Computed values

| Compound | Space group | Theory | Result | experimental value |
|---|---|---|---|---|
| monoclinic HfTa2NbC4 | No. 12 | PET-OMat-S (machine-learned potential) | shear modulus (Hill average) 181.7 GPa; Young's modulus (Hill average) 449.4 GPa; Poisson's ratio (Hill average) 0.237; longitudinal speed of sound in a polycrystal 6.563 km/s; transverse speed of sound in a polycrystal 3.855 km/s; elastic Debye temperature 562.5 K | - |
| tetragonal Sr2TiSnO6 | No. 87 | GGA-PBEsol | density 5.806 g/cm³; mean distance to the nearest neighbour 2.092 Å; lattice constant a 5.585 Å; lattice constant c 8.030 Å; mean distance from Ti to its 6 nearest neighbours 1.955 Å; mean distance from Sn to its 6 nearest neighbours 2.054 Å | - |
| monoclinic Ni3Sn4 | No. 12 | MACE-MPA-0 (machine-learned potential) | volume 18.3 Å³/atom | volume 17.86 Å³/atom (diffraction) |
| Na3In2CoO6 | C2/m | GGA-PBEsol | transverse speed of sound in a polycrystal 3.364 km/s; elastic Debye temperature 494.1 K | - |